DFT results

## radium lanthanum osmium oxide (Ra2LaOsO6) (P6_3mc, #186)
r2SCAN meta-GGA results
maximum atomic magnetic moment μ_max: 1.34 Bohr magnetons
volume magnetization μ0M: 0.00 T
energetic preference for ferromagnetism over the lowest-lying alternative ordering: -18 meV per magnetic atom

## yttrium cobalt boride (Y2Co7B3) (P6/mmm, #191)
r2SCAN meta-GGA results
remark: the magnetic order is undecided
maximum atomic magnetic moment μ_max: 1.95 Bohr magnetons
volume magnetization μ0M: 0.48 T
absolute DOS spin polarization at EF: 61 %
measured: ordered moment = 1.66 μB (for Co, Co 2c site, neutron diffraction), saturation moment per atom = 0.1767 μB (polycrystal, 4.2 K, magnetisation to 9 T)

## sodium chromium sulfide (NaCrS2) (Fd-3m, #227)
r2SCAN+rVV10 results
maximum atomic magnetic moment μ_max: 2.84 Bohr magnetons
volume magnetization μ0M: 0.50 T
energetic preference for ferromagnetism over the lowest-lying alternative ordering: 19 meV per magnetic atom
measured: NaCrS2 (O3-type layered, rhombohedral, R-3m): ordered moment = 3 μB (for Cr, quoted experimental value)

## manganese iron boride (MnFeB) (P4/mbm, #127)
r2SCAN meta-GGA results
maximum atomic magnetic moment μ_max: 2.75 Bohr magnetons
absolute DOS spin polarization at EF: 21 %

## scandium vanadium hydride (ScVH4) (P4/mmm, #123)
r2SCAN meta-GGA results
remark: the magnetic order is undecided
maximum atomic magnetic moment μ_max: 1.22 Bohr magnetons
volume magnetization μ0M: 0.00 T
absolute DOS spin polarization at EF: 0.0 %
energetic preference for ferromagnetism over the lowest-lying alternative ordering: -1 meV per magnetic atom

## tetragonal spinel CuMn2O4
r2SCAN meta-GGA results
maximum atomic magnetic moment μ_max: 2.98 Bohr magnetons
volume magnetization μ0M: 0.00 T
absolute DOS spin polarization at EF: 0.0 %
energetic preference for ferromagnetism over the lowest-lying alternative ordering: -7.9 meV per magnetic atom

## chromium rhenium silicide (Cr5ReSi2) (P-4m2, #115)
r2SCAN meta-GGA results
maximum atomic magnetic moment μ_max: 1.54 Bohr magnetons
volume magnetization μ0M: 0.00 T
absolute DOS spin polarization at EF: 0.0 %
energetic preference for ferromagnetism over the lowest-lying alternative ordering: -41 meV per magnetic atom

## europium selenide (EuSe2) (Fddd, #70)
r2SCAN+rVV10 results
maximum atomic magnetic moment μ_max: 6.65 Bohr magnetons
volume magnetization μ0M: 0.97 T
absolute DOS spin polarization at EF: 91 %
energetic preference for ferromagnetism over the lowest-lying alternative ordering: 9 meV per magnetic atom
measured: EuSe2 (tetragonal, I4/mcm): saturation moment per atom = 2.333 μB (single crystal, in a saturating field, 2 K, isothermal magnetisation)

## VMn2Zn (Fm-3m)
GGA-PBEsol results
maximum atomic magnetic moment μ_max: 1.95 Bohr magnetons
volume magnetization μ0M: 0.71 T
absolute DOS spin polarization at EF: 65 %

## CsRuCl6 (R-3m)
r2SCAN+rVV10 results
maximum atomic magnetic moment μ_max: 1.76 Bohr magnetons
volume magnetization μ0M: 0.00 T
energetic preference for ferromagnetism over the lowest-lying alternative ordering: -21 meV per magnetic atom

## RhF6 (R-3)
r2SCAN meta-GGA results
maximum atomic magnetic moment μ_max: 1.32 Bohr magnetons
volume magnetization μ0M: 0.00 T
energetic preference for ferromagnetism over the lowest-lying alternative ordering: -7 meV per magnetic atom

## magnesium manganese fluoride (MgMn2F6) (C2/m, #12)
GGA-PBE results
maximum atomic magnetic moment μ_max: 4.19 Bohr magnetons
volume magnetization μ0M: 0.50 T
energetic preference for ferromagnetism over the lowest-lying alternative ordering: -27 meV per magnetic atom

## FeNiB (Ima2)
r2SCAN meta-GGA results
maximum atomic magnetic moment μ_max: 2.47 Bohr magnetons
volume magnetization μ0M: 1.21 T
absolute DOS spin polarization at EF: 56 %
energetic preference for ferromagnetism over the lowest-lying alternative ordering: 67 meV per magnetic atom

## titanium gallium boride (Ti3GaB2) (Pmmm, #47)
r2SCAN meta-GGA results
maximum atomic magnetic moment μ_max: 0.58 Bohr magnetons
volume magnetization μ0M: 0.05 T
absolute DOS spin polarization at EF: 10 %
energetic preference for ferromagnetism over the lowest-lying alternative ordering: 0.0 meV per magnetic atom

## magnesium iron chromium oxide (MgFe2Cr3O8) (R-3m, #166)
r2SCAN meta-GGA results
maximum atomic magnetic moment μ_max: 3.47 Bohr magnetons
energetic preference for ferromagnetism over the lowest-lying alternative ordering: -123 meV per magnetic atom

## intermetallic Ni2CoGa (P4/mmm, #123)
r2SCAN meta-GGA results
maximum atomic magnetic moment μ_max: 1.78 Bohr magnetons
volume magnetization μ0M: 0.56 T
absolute DOS spin polarization at EF: 64 %
energetic preference for ferromagnetism over the lowest-lying alternative ordering: 87.2 meV per magnetic atom